{"formula": "ZrRhAs", "sg": "Pnma", "xc": "OFR2", "remark": "doubtful: it includes the strain energy of another functional's geometry", "E_form [eV atom⁻¹]": -1.1}
{"formula": "GaZr2", "sg": "P63/mmc", "xc": "PET-OMat-S (machine-learned potential)", "E_form [eV atom⁻¹]": -0.4, "experiment": "GaZr2 (I4/mcm): formation enthalpy = -160.2 kJ/mol, or -0.5535 eV/atom (powder, high-temperature direct synthesis calorimetry)"}
{"formula": "AlCu3Ca2Ge4", "sg": "P-4m2", "xc": "DFT-HSE06", "E_form [eV atom⁻¹]": -0.4}
{"formula": "Ni10Si2Se3S", "sg": "Amm2", "xc": "rev-vdW-DF2", "E_form [eV atom⁻¹]": -0.4}
{"formula": "SrB6", "sg": "Pm-3m", "xc": "DFT-PBEsol", "E_form [eV atom⁻¹]": -0.4, "experiment": "formation enthalpy = -50.4 kcal/mol (298 K)"}
{"formula": "Zr5Te6", "sg": "P-3m1", "xc": "DFT (LDA)", "remark": "doubtful: it includes the strain energy of another functional's geometry", "E_form [eV atom⁻¹]": -1.0}
{"formula": "GaAuNi2", "sg": "Pmma", "xc": "DFT-r2SCAN", "E_form [eV atom⁻¹]": -0.2}
{"formula": "Ti3NbCo4Cu2", "sg": "Amm2", "xc": "DFT-r2SCAN", "E_form [eV atom⁻¹]": -0.1}
{"formula": "Al2Ga3N2Sb2P", "sg": "Cm", "xc": "DFT-HSE06", "remark": "doubtful: it includes the strain energy of another functional's geometry", "E_form [eV atom⁻¹]": -0.2}
{"formula": "Ga6Hg2CdHf3", "sg": "C2/m", "xc": "DFT-PBEsol", "E_form [eV atom⁻¹]": -0.3}
{"formula": "Zn6Cu5Pt", "sg": "Immm", "xc": "MACE-MPA-0 (machine-learned potential)", "E_form [eV atom⁻¹]": -0.2}
{"formula": "CdAg2GeS4", "sg": "Pna21", "xc": "r2SCAN+SOC", "E_form [eV atom⁻¹]": -0.5}
{"formula": "Ga2CuAgSe4", "sg": "Amm2", "xc": "PET-MAD-S 1.6 (machine-learned potential)", "E_form [eV atom⁻¹]": -0.5}
{"formula": "Hf3Al2", "sg": "P42/mnm", "xc": "mBEEF", "remark": "doubtful: it includes the strain energy of another functional's geometry", "E_form [eV atom⁻¹]": -0.3}
{"formula": "CsKMg2SbAs", "sg": "Imm2", "xc": "PET-MAD-S 1.6 (machine-learned potential)", "E_form [eV atom⁻¹]": -0.8}
{"formula": "Ti4N3", "sg": "R-3m", "xc": "OFR2", "remark": "doubtful: it includes the strain energy of another functional's geometry", "E_form [eV atom⁻¹]": -1.8}
{"formula": "Al3Ru4Mo", "sg": "I4/mmm", "xc": "DFT-r2SCAN", "E_form [eV atom⁻¹]": -0.6}
{"formula": "Ru8Si3Ge", "sg": "Pm", "xc": "DFT-r2SCAN", "E_form [eV atom⁻¹]": -0.3}
{"formula": "Cu7Ni3", "sg": "C2/m", "xc": "DFT (LDA)", "remark": "doubtful: it includes the strain energy of another functional's geometry", "E_form [eV atom⁻¹]": 0.0}
{"formula": "InSc8S4", "sg": "I4/m", "xc": "DFT-HSE06", "remark": "doubtful: it includes the strain energy of another functional's geometry", "E_form [eV atom⁻¹]": -1.3}
{"formula": "B4AlSb2PAs2", "sg": "Imm2", "xc": "DFT-HSE06", "remark": "doubtful: it includes the strain energy of another functional's geometry", "E_form [eV atom⁻¹]": 0.1}
{"formula": "SnGeBi4Se8", "sg": "Cm", "case": "2D sheet, 1 monolayer", "xc": "vdW-DF2", "E_form [eV atom⁻¹]": -0.3}
{"formula": "Al2PdZr2", "sg": "P4/mbm", "xc": "DFT (LDA)", "remark": "doubtful: it includes the strain energy of another functional's geometry", "E_form [eV atom⁻¹]": -0.6}
{"formula": "Ga9Cu2Sc3", "sg": "Immm", "xc": "optB88-vdW", "remark": "doubtful: it includes the strain energy of another functional's geometry", "E_form [eV atom⁻¹]": -0.4}
{"formula": "Mn3RhTe8", "sg": "R-3m", "case": "2D sheet, 1 monolayer", "xc": "rVV10", "E_form [eV atom⁻¹]": -0.1}
{"formula": "SrBa3", "sg": "P-6m2", "xc": "OFR2", "remark": "doubtful: it includes the strain energy of another functional's geometry", "E_form [eV atom⁻¹]": 0.0}
{"formula": "Fe4Co3Pd", "sg": "I41/amd", "xc": "DFT-r2SCAN", "E_form [eV atom⁻¹]": -0.1}
{"formula": "Co7Pt", "sg": "Fm-3m", "xc": "SCAN", "remark": "doubtful: it includes the strain energy of another functional's geometry", "E_form [eV atom⁻¹]": -0.1}
{"formula": "BiIn2LaSe4", "sg": "P2/m", "xc": "DFT-HSE06", "E_form [eV atom⁻¹]": -0.9}
{"formula": "Cu2Ge", "sg": "P4/nmm", "xc": "DFT (LDA)", "remark": "doubtful: it includes the strain energy of another functional's geometry", "E_form [eV atom⁻¹]": 0.0}
{"formula": "Au4Mg6Ba", "sg": "P-6m2", "xc": "DFT-r2SCAN", "E_form [eV atom⁻¹]": -0.6}
{"formula": "Bi2InY", "sg": "P4/mmm", "xc": "DFT (LDA)", "remark": "doubtful: it includes the strain energy of another functional's geometry", "E_form [eV atom⁻¹]": -0.4}